* Br2 Cd1 Cl2 Li2 [Cmmm, no. 65]: PBEsol+D3(BJ) volume per atom 21 A^3/atom
* V4CN [P-3m1]: r²SCAN+SOC volume per atom 11 A^3/atom
* F2 Pb1 [Fm-3m, no. 225]: PET-OMAD-S (machine-learned potential) volume per atom 17 A^3/atom [lab value: volume 18.02 Å³/atom (diffraction)]
* Cu1 Zn2 Zr3 [P4/mmm, no. 123]: DFT (r2SCAN) volume per atom 18 A^3/atom
* AuCuHgSiS4 [I-4]: DFT-PBEsol volume per atom 20 A^3/atom
* Al2InGaAsSb3 [Amm2]: AM05 volume per atom 29 A^3/atom
* Al3 Cu2 [I4/mmm, no. 139]: DFT (r2SCAN) volume per atom 14 A^3/atom
* Cu1 Ge1 Ni1 [Amm2, no. 38]: AM05 volume per atom 14 A^3/atom
* Al3 As1 N1 P1 [P3m1, no. 156], external pressure of 4 GPa: TPSS volume per atom 17 A^3/atom
* O2 Si1 [I-42d, no. 122]: BKS (force field) (remark: doubtful) volume per atom 17 A^3/atom [lab value: O2 Si1 (P3121): volume 12.58 Å³/atom (diffraction)]
* Ga1 Li3 [Fm-3m, no. 225], -2.4% biaxial strain parallel to (110): DFT (r2SCAN) volume per atom 15 A^3/atom
* ordered Mg1.5Zn0.5Si [Pn-3m, no. 224]: hybrid DFT (HSE06) volume per atom 20 A^3/atom
* Cd1 Cu2 Ge1 Se2 Te2 [Fmm2, no. 42]: SG4 volume per atom 25 A^3/atom
* Pt1 Si1 Ti1 [F-43m, no. 216]: DFT-PBEsol volume per atom 17 A^3/atom
* Rb2NaAuO [P4/mmm]: vdW-DF3-opt2 volume per atom 28 A^3/atom
* Ta4W3Al [Pmmm]: MACE-MPA-0 (machine-learned potential) volume per atom 17 A^3/atom
* C1 N5 Ta6 [Amm2, no. 38]: DFT-PBEsol volume per atom 11 A^3/atom
* Li1 Pt1 Ti1 Tl1 [F-43m, no. 216]: DFT (r2SCAN) volume per atom 16 A^3/atom
* AlBP2 [R3m], at 8 GPa: PET-OMat-S+D3(BJ) (machine-learned potential) volume per atom 15 A^3/atom
* Bi1 In2 P1 [I-42d, no. 122]: DFT-PBEsol volume per atom 31 A^3/atom
* Al1 Zn1 [R-3m, no. 166]: DFT-PBEsol volume per atom 15 A^3/atom
* Ir1 Li1 O2 [R-3m, no. 166]: MACE-MPA-0 (machine-learned potential) volume per atom 10 A^3/atom
* HfNiCuSi2 [I-4m2]: AM05 volume per atom 13 A^3/atom
* ordered Ga0.5Al0.5BSb2 [Pmm2, no. 25]: SevenNet-l3i5 (machine-learned potential) volume per atom 24 A^3/atom
* Ta5 W1 [P-3m1, no. 164]: vdW-DF3-opt2 volume per atom 17 A^3/atom
* Ag3 Ba1 Y2 [P4/mmm, no. 123]: mBEEF volume per atom 27 A^3/atom
* C1 Ta1 Zr1 [P31m, no. 157]: GAM volume per atom 15 A^3/atom
* Ba2 Gd1 O6 Sb1 [Fm-3m, no. 225]: DFT-PBEsol volume per atom 15 A^3/atom
* stannite Cu2ZnGeSe4: DFT (r2SCAN) volume per atom 22 A^3/atom [lab value: volume 21.73 Å³/atom (diffraction)]
* chalcopyrite Ga0.5Al0.5P: vdW-DF3-opt1 volume per atom 20 A^3/atom
* Ge1 K1 Mg3 P4 Rb1 [P2, no. 3]: PET-MAD-S 1.6 (machine-learned potential) volume per atom 25 A^3/atom
* Ag2 Fe1 Pd3 [P4/mmm, no. 123]: DFT-PBEsol (remark: doubtful: it relaxed to a cell whose proportions differ from the given one's by over 8%) volume per atom 15 A^3/atom